With r2SCAN, we obtain for Ba2TaMoO6 [P4/mmm] an atomic volume of 13.7 A^3/atom.

With r2SCAN+rVV10, we obtain for triclinic AgBi2F12 [#2] an atomic volume of 14.2 A^3/atom. Measurements on it find a volume of 15.20 Å³/atom (diffraction).

Calculations on NbI3F2 [P21/m] with r2SCAN+D4 yield an atomic volume of 31.7 A^3/atom.

Calculations on monoclinic Cu3LiS2 [#4] with r2SCAN yield an atomic volume of 17.6 A^3/atom.

With r2SCAN, we obtain for Sr3ZnRhO6 [R-3c] an atomic volume of 13.4 A^3/atom. Experimentally, it has a volume of 13.48 Å³/atom (diffraction).

With r2SCAN, we obtain for LiMn3N [Pm-3m] an atomic volume of 12.5 A^3/atom.

Calculations on Ni2VO4 [P2/m] with r2SCAN+rVV10 yield an atomic volume of 9.6 A^3/atom.

With r2SCAN, we obtain for Ag2ScVS4 [Pmma] an atomic volume of 21.4 A^3/atom.

Calculations on monoclinic CsLu2Se4Tl [#10] with HSEsol yield an atomic volume of 29.1 A^3/atom.

Calculations on orthorhombic N4Nb3O2Rb [#71] with r2SCAN yield an atomic volume of 15.5 A^3/atom.

Calculations on rhombohedral BBa3Fe7O15 [#146] with r2SCAN yield an atomic volume of 13.8 A^3/atom.

Calculations on monoclinic NiS6Sn3 [#12] with r2SCAN yield an atomic volume of 22.7 A^3/atom.

With r2SCAN+rVV10, we obtain for TlLuOS [R-3m] an atomic volume of 20.3 A^3/atom.

Calculations on tetragonal CdF10Hg4Pb2 [#139] with r2SCAN yield an atomic volume of 16.8 A^3/atom.

Calculations on monoclinic Br2I3Nb [#12] with r2SCAN+D4 yield an atomic volume of 37.0 A^3/atom.

With r2SCAN, we obtain for LaBi2O4Cl [P4/mmm] an atomic volume of 17.9 A^3/atom.